Calculated properties

hybrid DFT (HSE06) run on chalcopyrite AgGaSe₂ finished: V/N = 25 Å3/atom [expt.: volume = 24.42 Å³/atom (diffraction)]